Calculated properties

According to HSE06@PBE, Zn8S7Se (P3m1) (at 15 GPa) has a computed minimum vertical band gap of 3.397 eV.

At the r²SCAN+rVV10 level, HfPbSi4N8 (Pm) shows a computed minimum vertical band gap of 1.360 eV.

At the LAK level, rutile-type NiF$_{2}$ ((001) biaxial strain, ε$_{∥}$ = +2.4%, ε$_{⊥}$ = 0) shows a computed minimum vertical band gap of 3.358 eV. Experiment gives unstrained NiF2 (P42/mnm) a band gap of 9.0 eV.

At the LDA level, cubic C (Fd-3m) (-3% uniaxial deformation along [001], cell otherwise fixed) shows a computed minimum vertical band gap of 5.162 eV. In the lab, unstrained C (diamond, Fd-3m) shows a smallest direct gap of 7.35 eV.

According to HSE06@PBE, monoclinic W$_{4}$S$_{5}$Se$_{3}$ (Pm) (+1% equibiaxial strain in (001)) has a computed minimum vertical band gap of 1.548 eV.

At the PBE0@PBE level, 10H-SiC (P3m1) (pressurized to 15 GPa) shows a computed minimum vertical band gap of 4.837 eV. In experiments on SiC (cubic, F-43m) at ambient pressure, the smallest direct gap is 6.0 eV (300 K).

According to LDA, tetragonal In$_{2}$Te$_{5}$ (I4/m) has a computed minimum vertical band gap of 0.969 eV.

At the r2SCAN level, rhombohedral LaYAlScO$_{6}$ (R3) shows a computed minimum vertical band gap of 4.603 eV.

At the PBE level, cubic ZnS shows a computed minimum vertical band gap of 2.223 eV. Experimentally, it has a band gap of 3.6 eV (β, 0 K).

According to rSCAN, rhombohedral CaAl$_{2}$TiO$_{6}$ (R32) has a computed minimum vertical band gap of 2.573 eV.

According to r2SCAN, hexagonal Hf$_{3}$Si$_{3}$N$_{8}$ (P-6) has a computed minimum vertical band gap of 2.688 eV.

At the r2SCAN level, monoclinic B$_{3}$NPAs (Cm) (pressurized to 2.5 GPa) shows a computed minimum vertical band gap of 0.466 eV.

At the HSE06@PBE level, Al4SbPAs2 (Pm) (+1.5% uniaxial strain along [001], other dimensions held) shows a computed minimum vertical band gap of 1.301 eV.

According to HSE06@PBE, In2GaAlO6 (R3) (+3% biaxial strain in the (11-20) plane, other dimensions held) has a computed minimum vertical band gap of 3.352 eV.

According to PBE, CdAl2HfO6 (P-3m1) (-1.5% biaxial strain in the (0001) plane) has a computed minimum vertical band gap of 1.810 eV.

According to GW (G0W0@LDA), B1 CaS (pressurized to 1 GPa) has a computed minimum vertical band gap of 5.044 eV. Experiment gives CaS (Fm-3m) at ambient pressure a smallest direct gap of 5.34 eV.

According to PBE, orthorhombic BaAg$_{2}$SnS$_{4}$ (I222) (+6.75% [100]/[010] shear strain) has a computed minimum vertical band gap of 1.013 eV.

At the HSE06@PBE level, orthorhombic Ga$_{5}$AlAs$_{6}$ (C222) (+1% equibiaxial strain in (001)) shows a computed minimum vertical band gap of 0.873 eV.

At the PBE level, Cs2Hg2Sb2SeS5 (Cm) shows a computed minimum vertical band gap of 1.412 eV.

At the PW91 level, trigonal YInN$_{2}$ (P-3m1) shows a computed minimum vertical band gap of 1.075 eV.

At the PBEsol level, rhombohedral GaAlO$_{3}$ (R-3) shows a computed minimum vertical band gap of 4.199 eV. When GaAlO3 (alloy, R-3c) is measured, the band gap is 6.45 eV (film, XPS energy-loss onset).

According to PBE0, SnO2 (P3121) (-0.5% biaxial strain in the (10-10) plane) has a computed minimum vertical band gap of 4.171 eV. As measured, unstrained SnO2 (P42/mnm) has a band gap of 3.6 eV (bulk).

According to LDA+U, trigonal H$_{2}$Sb$_{2}$TiO$_{6}$ (P-3m1) has a computed minimum vertical band gap of 2.464 eV.

According to rVV10, Pb5S4Te (I4/m) has a computed minimum vertical band gap of 0.375 eV.

According to AM05, orthorhombic BaTiO$_{3}$ (Amm2) ([010] axis strained uniaxially by +1%) has a computed minimum vertical band gap of 2.764 eV. When unstrained BaTiO3 (tetragonal, P4mm) is measured, the smallest direct gap is 3.05 eV (single crystal, 298 K, from k^2 extrapolation, optical absorption edge).

According to revTPSS, rhombohedral Al$_{5}$PAs$_{2}$Sb$_{2}$ (R3m) has a computed minimum vertical band gap of 0.812 eV.

At the HSE06 level, a sheet of MoSeTe shows a computed minimum vertical band gap of 1.680 eV.

According to WC, a two-dimensional crystal of SnI$_{2}$ has a computed minimum vertical band gap of 2.347 eV.

At the HSE06@PBE level, hexagonal WMo$_{3}$Se$_{8}$ (P-6m2) ([1-100] axis strained uniaxially by -1%) shows a computed minimum vertical band gap of 2.035 eV.

At the HSE06 level, a sheet of GaTe shows a computed minimum vertical band gap of 2.765 eV.

According to LDA, rhombohedral MgTiNi$_{2}$Bi$_{2}$ (R3m) (+1% equibiaxial strain in (0001)) (remark: doubtful: the gap is so narrow that the bands may be crossed or inverted) has a computed minimum vertical band gap of 0.417 eV.

According to HSE06@PBE, spinel MgIn$_{2}$O$_{4}$ (pressurized to 10 GPa) has a computed minimum vertical band gap of 3.808 eV.